V3O7 (trivanadium heptoxide) (space group P4/nmm, tetragonal) | r²SCAN (remark: the magnetic order is undecided) | total magnetic moment per atom 0.00 μ_B/atom
KLiPt3Zn2Al3 (space group P4/nmm, tetragonal) | r2SCAN+rVV10 | enthalpy of formation -0.65 eV atom⁻¹
Ru2Ir3B3(10-10) surface (space group P3m1, trigonal) | r²SCAN | surface energy γ 2.34 J/m²
Ta9TlGaTe4 (space group P4/mmm, tetragonal) | r²SCAN | theoretical band gap 0.00 eV
AlHfTa5O16 (space group P2, monoclinic) | r²SCAN | volume per atom 11.5 Å³ per atom
Ca6Bi2S3 (space group C2/m, monoclinic) | r2SCAN+rVV10 | shear elastic modulus 21 GPa | Young's modulus 54 GPa
ordered Ga0.5Al0.5Sb(100) surface (space group P-4m2, tetragonal) | r2SCAN+rVV10 | surface energy γ 0.73 J/m²
Li2Pd2Be (space group I4/mmm, tetragonal) | r²SCAN | theoretical band gap 0.00 eV
CsHf12Ga3C6Bi6 (space group P-62m, hexagonal) | r2SCAN+rVV10 | crystal density 10.45 g cm⁻³ | signed distance to the hull of all other phases (positive above) 2 meV/atom | E_coh per atom 6.17 eV atom⁻¹ | density of states at the Fermi level 0.39 per eV per atom
kotulskite (palladium monotelluride) | r2SCAN+rVV10 | volume per atom 21.5 Å³ per atom [experiment: volume = 21.17 Å³/atom (diffraction)]
VMoO5(OH) (space group P-1, triclinic) | r2SCAN+D4 | bulk elastic modulus 40 GPa
MnZn7In15Sn8BiSb32 (space group P1) | r2SCAN+rVV10 | volume per atom 33.2 Å³ per atom
Mg2CdTeSe2 (space group Cmc21) | r2SCAN+rVV10 | bulk elastic modulus 48 GPa
ordered ScSiTe1.5SeS0.5 (space group P1, triclinic) | the study of doping limits (r2SCAN+rVV10, against HSE06's band edges) | p-type Fermi level limit above Ev 0.31 eV | n-type dopability limit below the conduction-band minimum (CBM) -0.33 eV
Be11GeSe12(10-10) surface (space group P-31m, trigonal) | r²SCAN | surface energy γ 0.04 J/m²
Ta (tantalum) (space group P2/m, monoclinic), pH: 7 | a Pourbaix diagram (r2SCAN, with tabulated energies of ions and oxides) | energy above the Pourbaix hull at pH = 7 and E = 1.23 V 9.95 eV atom⁻¹ | atomic fraction lost to dissolution or gas evolution at pH 7 and 1.23 V (excluding O and H) 0.00 % | volume ratio of oxygen-containing solid products to the parent phase at pH 7 and 1.23 V 2.3